[DFT (r2SCAN)] La2AlGaO6 [R-3]: heat of formation = -3.29 eV per atom
[hybrid DFT (HSE06)] AgBr3 [R-3m]: heat of formation = -0.29 eV per atom
[DFT (PBEsol)] Sc3Ir2Zn [P4/mmm]: direction-averaged ωp = 3.803 eV, basal-plane Drude plasma energy ħω_p = 3.686 eV, ħω_p,c = 4.027 eV, bulk resistivity × MFP, directional mean = 19.16 10⁻¹⁶ Ω m², in-plane ρλ product = 20.28 10⁻¹⁶ Ω m², ρλ along the c-axis = 17.26 10⁻¹⁶ Ω m²
[HSE12s+SOC] Y3Au2Ga [P4/mmm], -0.75% uniaxial strain along [100]: average volume per atom = 23.1 Å^3/atom
[DFT (LDA)] V5WC3 [P3m1]: heat of formation = -0.46 eV per atom
[HISS] CoPdNi4 [P3m1], +1.2% axial strain in the [11-20] direction (remark: doubtful: the cell isn't fully relaxed): average volume per atom = 12.7 Å^3/atom
[DFT (r2SCAN)] Ti3Zn [Pm-3n]: average volume per atom = 16.0 Å^3/atom
[TM] In4Al3PAs6 [R3m]: heat of formation = -0.25 eV per atom
[AM05] B1 ScP: average volume per atom = 18.1 Å^3/atom [measured: volume = 18.74 Å³/atom (diffraction)]
[HLE17] AlGaAs2O8 [I-4m2]: me* = 0.30 m0
[MACE-MPA-0 (machine-learned potential)] KGe2H3O5 [P1]: isotropic shear modulus μ (Hill approximation) = 16.31 GPa, E_VRH = 42.46 GPa, ν_VRH = 0.302, speed of sound (longitudinal, polycrystalline) = 4.644 km/s, isotropic aggregate VS = 2.473 km/s, Debye temperature ΘD from the average sound velocity = 332.5 K
[DFT (PBEsol)] CaVNiAs2 [I-4m2]: net magnetic moment μ = 0.20 μ_B/atom